DFT results

We ran r2SCAN+U on calcium ferrate(IV) [R-3c, No. 167] and found that its maximum local magnetic moment is 3.48 μ_B, its magnetization is 0.87 T, its magnitude of the spin polarization at the Fermi level is 100 % and its energy of the lowest non-ferromagnetic order relative to the ferromagnetic state is 11 meV per magnetic atom. In experiments on CaFeO3 (Pnma), the ordered moment is 3.5 μB (for Fe, the larger of two Fe moments, in a spiral model, at 15 K, by neutron diffraction, on a powder).